DFT-PBEsol gives Ti2Nb2C3N (space group Cmmm) (remark: without LO-TO splitting) a highest-frequency Γ mode without LO–TO splitting of 730 cm^-1.
r²SCAN+D3(BJ) gives MgPt3O8 (space group R-3m) (remark: without LO-TO splitting) a highest-frequency Γ mode without LO–TO splitting of 623 cm^-1.
PET-OMat-S (machine-learned potential) gives GaY2BP4 (space group Pm, No. 6) (remark: without LO-TO splitting) a highest-frequency Γ mode without LO–TO splitting of 632 cm^-1.
DFT-r2SCAN gives OsP4 (space group C2221) (remark: without LO-TO splitting) a highest-frequency Γ mode without LO–TO splitting of 541 cm^-1.
r²SCAN+D3(BJ) gives Pt3TeSSe4 (space group P3m1, No. 156) (+2% (0001) biaxial strain, out-of-plane dimension fixed) (remark: without LO-TO splitting) a highest-frequency Γ mode without LO–TO splitting of 288 cm^-1.
PET-OMAD-S (machine-learned potential) gives ZnInSn (space group P4/nmm, No. 129) (using the ZnInGa cell parameters) (remark: without LO-TO splitting) a highest-frequency Γ mode without LO–TO splitting of 215 cm^-1.
DFT-r2SCAN gives RhPd5 (space group P4/mmm) (-2% biaxial strain in the (100) plane) (remark: without LO-TO splitting) a highest-frequency Γ mode without LO–TO splitting of 234 cm^-1.
DFT-r2SCAN predicts that Ruddlesden-Popper Ba2SnO4 (space group I4/mmm, No. 139) (+1.6% (001) biaxial strain, out-of-plane dimension fixed) (remark: without LO-TO splitting) has a highest-frequency Γ mode without LO–TO splitting of 547 cm^-1.
rev-vdW-DF2 predicts that tetradymite-type Bi2Te2Se (space group R-3m, No. 166) (shear strain of +1.8% between the [11-20] and [1-100] directions) (remark: without LO-TO splitting) has a highest-frequency Γ mode without LO–TO splitting of 145 cm^-1. As measured, unstrained Bi2Te2Se (ordered tetradymite, quintuple layers Te-Bi-Se-Bi-Te, R-3m) has a highest zone-centre phonon of 154.6 cm⁻¹ (single crystal, 10 K, Raman scattering).
PET-OMAD-S (machine-learned potential) gives A15 Ti3Au (remark: without LO-TO splitting) a highest-frequency Γ mode without LO–TO splitting of 299 cm^-1.
DFT-PBEsol predicts that ordered Ge0.5Si2.5C (space group Pmm2, No. 25) (under uniaxial strain of +1.2% in the [100] direction) (remark: without LO-TO splitting) has a highest-frequency Γ mode without LO–TO splitting of 640 cm^-1.
DFT-r2SCAN gives VZn5 (space group P2/m) (on the lattice of ZrZn5) (remark: without LO-TO splitting) a highest-frequency Γ mode without LO–TO splitting of 209 cm^-1.